First-principles data

face-centered cubic Pt (111)/trigonal GeO2 (10-10) stack, fit 2 by r2SCAN+rVV10 with HSE06 band edges (remark: this method failed a lab check: a barrier's change between two metals on one substrate) => electron barrier 2.37 eV, hole barrier 3.06 eV
AlO3Sc perovskite by DFT-r2SCAN => volume 9 Å³ per atom [expt.: volume 9.30 Å³/atom (diffraction)]
In0.1875Ga0.8125As0.1875P0.8125/Al0.25Ga0.75P0.5Sb0.5 on GaAs(001) by HSE06 + SOC => electron barrier from the first layer into the second 0.00360 eV, hole barrier from the first layer into the second -0.597 eV, theoretical first layer's gap 1.87 eV, theoretical second layer's gap 1.27 eV
R-3m KLaS2(10-14) on R-3m KNdS2(10-14) by r2SCAN+rVV10 => work of separation 1.03 J/m², shortest distance across 2.88 Å, interface dipole -0.142 eV
cubic Cu3Au (100) on top of α-Co2Si (001) by r2SCAN+rVV10 => work of separation 3.33 J/m², shortest distance across 2.24 Å, contact potential -0.137 eV
monoclinic GdNbO4 (110) on top of anti-K2NiF4-type Ca4Bi2O (001) by r2SCAN+rVV10 => work of separation 1.21 J/m², shortest distance across 2.29 Å, interface dipole -1.99 eV
R-3m LaCuO2(01-12) on Cmcm BaCu4S3(011) by r2SCAN+rVV10 => work of separation 0.931 J/m², shortest distance across 1.98 Å, interface dipole -0.790 eV
cubic InAs (110) on top of cubic GaN (110) by r2SCAN+rVV10 => work of separation 1.29 J/m², shortest distance across 2.23 Å, interface dipole -0.0769 eV
I-42d CuInTe2(001) on P-3m1 SrMg2N2(0001) by r2SCAN+rVV10 => work of separation 0.729 J/m², shortest distance across 2.17 Å, interface dipole 2.16 eV
cubic Fe (100) on top of fcc Cu (100), fit 2 by r2SCAN+rVV10 => work of separation 3.03 J/m², shortest distance across 2.37 Å, contact potential -0.757 eV
Fm-3m YP(100) on P-3m1 La2O2Se(01-11) by r2SCAN+rVV10 (remark: this method failed a lab check: work of separation) => work of separation 1.26 J/m²
orthorhombic ScAlN2 (100) [wurtzite (11-20)] grown on tetragonal LuVO4 (110) by r2SCAN+rVV10 with HSE06 band edges => valence offset (film less substrate) 2.43 eV, conduction offset (film less substrate) 2.22 eV